KCuThS3 (Cmcm): calculated and measured properties

Band gap: calculated: r2SCAN+D4+SOC 2.24 eV; HSEsol 2.95 eV; PBEsol 1.91 eV; HSE06 2.99 eV; r2SCAN 2.26 eV; optB86b-vdW 2.01 eV; r2SCAN+rVV10 2.21 eV; DD-r2SCANH with spin-orbit coupling 3.48 eV | expt.: 2.95 eV (optical measurement)